First-principles data

Within SCAN, trigonal TiNbHfN3 (P3m1) is found to have a DOS within ~0.2 eV of E_F of 0.362 states/eV per atom. Within DFT-PBEsol, tetragonal FeNi (P4mm) (-1.5% (001) biaxial strain) is found to have a magnetic moment per atom of 1.59 μB/atom. In the lab, unstrained Fe0.5Ni0.5 (alloy, Fm-3m) shows a saturation moment per atom of 1.69 μB (experimental value quoted from Swartzendruber et al.).